First-principles data

Q: What does PET-OMAD-S+D3(BJ) (machine-learned potential) give for rhombohedral Ba4 Mg1 S5 (#166)?
A: The bulk modulus B_0 is 54 GPa.

Q: What does hybrid DFT (HSE06) give for Ca4MgTe5 (Immm) (+2% biaxial strain in the (001) plane, other dimensions held)?
A: The calculated band gap is 2.48 eV.

Task: estimate the hybrid DFT (HSE06) result for orthorhombic NiAl (nickel monoaluminide) (#59) (remark: without LO-TO splitting).
Answer: ω_max(Γ) 371 cm⁻¹

Task: estimate the DFT (PBEsol) result for orthorhombic SnO2 (tin(IV) oxide) (#61) (remark: doubtful).
Answer: ε_s 17.4
Experiment gives SnO2 (cassiterite, P42/mnm) a static permittivity of 14 (natural mineral grains).

Q: What does DFT (r2SCAN) give for trigonal Ni1 Pd2 Si6 (#164)?
A: The phonon contribution to the basal-plane electrical resistivity at 300 K is 22.57 μΩ cm, the c-axis resistivity due to electron-phonon scattering at 300 K is 31.23 μΩ cm, the EPC constant λ is 0.529 and the electronic mean free path at T = 300 K is 6.441 nm.

Task: estimate the MACE-MPA-0+D3(BJ) (machine-learned potential) result for trigonal Hg2 Mg1 Se6 Zn3 (#156).
Answer: ΔE_f -0.59 eV per atom

Q: What does DFT (r2SCAN) give for CdSe (Fm-3m) (+1% biaxial strain in the (001) plane)?
A: The lowest ω_opt(Γ) (< 0 if imaginary) is 73.86 cm⁻¹.

Task: estimate the PET-OMat-S (machine-learned potential) result for rhombohedral Cu3 Pb1 Sn2 (#155).
Answer: ΔE_f 0.04 eV per atom

Task: estimate the optB88-vdW result for rhombohedral Ba2 Rh2 Zn1 (#166) (remark: doubtful).
Answer: average DOS within approximately ±0.2 eV of the Fermi level 0.706 states/eV per atom

Q: What does SCAN give for cubic As1 Ba2 Lu1 O6 (#225) (remark: doubtful)?
A: The reciprocal of the direction-averaged inverse hole effective mass is 1.670 m_e.

Task: estimate the DFT (PBEsol) result for tetragonal Cu4 Ni1 Ru1 (#123).
Answer: lowest ω_opt(Γ) (< 0 if imaginary) 87.72 cm⁻¹, phonon contribution to the basal-plane electrical resistivity at 300 K 9.210 μΩ cm, c-axis resistivity due to electron-phonon scattering at 300 K 24.70 μΩ cm and electronic mean free path at T = 300 K 9.976 nm

Q: What does DFT-LDA give for tetragonal Ge1 Rb2 Se4 Zn1 (#121) (ε_biax = -1% in the (100) plane)?
A: The cell volume per atom is 25.5 Å^3/atom.

Task: estimate the non-SCC DFTB (tight binding) result for SiC (P3m1) (+1.5% uniaxial strain along [11-20]) (remark: without LO-TO splitting).
Answer: ω_max(Γ) 795 cm⁻¹
Experiment gives unstrained SiC (3-layer polytype, F-43m) a highest zone-centre phonon of 795 cm⁻¹ (Raman).

Task: estimate the PET-OMat-S (machine-learned potential) result for orthorhombic In6 N1 P5 (#25).
Answer: cell volume per atom 24.4 Å^3/atom

Q: What does LAK give for orthorhombic Cu1 Mo1 (#38)?
A: The average DOS within approximately ±0.2 eV of the Fermi level is 0.548 states/eV per atom.

Q: What does hybrid DFT (HSE06) give for tetragonal Ba1 Bi1 Li2 P1 (#107) (remark: doubtful)?
A: The calculated E_g (direct) is 0.740 eV.

Q: What does hybrid DFT (HSE06) give for NaCl-type magnesium selenide (ε_biax = +1.5% in the (110) plane)?
A: The calculated band gap is 2.50 eV.
In the lab, unstrained MgSe (zincblende, F-43m) shows a band gap of 4.0 eV.

Task: estimate the DFT-LDA result for rhombohedral N3 W1 Y1 (#161).
Answer: ε_∞ (isotropic average) 12.53 and n_avg (long-wavelength limit, mean over directions) 3.539

Q: What does DFT (PBEsol) give for monoclinic Ag2 Pd1 Pt5 (#10)?
A: The average DOS within approximately ±0.4 eV of the Fermi level is 1.147 states/eV per atom, the G_VRH is 64.97 GPa, the VRH Young's modulus is 178.1 GPa, the largest normal-mode wavenumber at the simulation cell's Brillouin-zone center is 221.6 cm⁻¹, the enthalpy of mixing ΔH_mix from the R-3m end members Pt3Ag and Pd3Ag is -13.96 meV/atom and the polycrystalline Poisson's ratio ν (Hill average) is 0.370.

Task: estimate the AM05+SOC result for cubic Cu1 Pt1 (#221).
Answer: average DOS within approximately ±0.2 eV of the Fermi level 1.154 states/eV per atom and Fermi velocity averaged over the Fermi surface 2.834 10⁵ m/s

Q: What does r2SCAN+SOC give for tetragonal Ag1 Sc2 Zr2 (#139)?
A: The average DOS within approximately ±0.2 eV of the Fermi level is 1.314 states/eV per atom.

Q: What does r2SCAN+D3(BJ)-ATM give for Hf2TiSSe5 (Cm)?
A: The cell volume per atom is 23.9 Å^3/atom.

Q: What does PET-OMAD-S (machine-learned potential) give for tetragonal Al1 Ge1 Re1 (#129)?
A: The cell volume per atom is 14.3 Å^3/atom.

Task: estimate the GLLB-SC result for Zn2CdHgS3Se (Pm) (+1.2% biaxial strain in the (001) plane).
Answer: calculated E_g (direct) 1.377 eV

Task: estimate the hybrid DFT (HSE06) result for orthorhombic Au2 S1 Se3 Tl2 (#38) (ε_[010] = +2.4%, uniaxial).
Answer: cell volume per atom 28.2 Å^3/atom

Task: estimate the vdW-DF3-opt2 result for Pb3ZnSeTe3 (Cm) (remark: doubtful: it includes the strain energy of another functional's geometry).
Answer: ΔE_f -0.35 eV per atom

Q: What does DFT (r2SCAN) give for monoclinic Cs1 I8 Rb3 (#8)?
A: The cell volume per atom is 53.6 Å^3/atom.

Q: What does DFT (PBEsol) give for CsGeF3 (P21/m)?
A: The ε_∞ (isotropic average) is 2.459 and the n_avg (long-wavelength limit, mean over directions) is 1.568.

Q: What does DFT (PBEsol) give for orthorhombic Fr1 Pd1 Se2 (#63)?
A: The ΔE_f is -0.50 eV per atom.

Task: estimate the DFT (r2SCAN) result for BaSiCl5F (I4mm).
Answer: mass density 2.311 g/cm3, average nearest-neighbour interatomic distance 2.127 Å, unit-cell parameter a 7.378 Å, lattice parameter c 9.549 Å and mean Cl NN distance 2.218 Å

Task: estimate the mBEEF result for rhombohedral Ta4 Ti1 (#166) (ε_biax = -3.6% in the (0001) plane).
Answer: calculated band gap 0.00 eV

Q: What does vdW-DF3-opt2 give for Sr5CaGeO8 (Immm)?
A: The enthalpy of mixing ΔH_mix from the Fm-3m end members Ca6GeO8 and Sr6GeO8 is 13.38 meV/atom.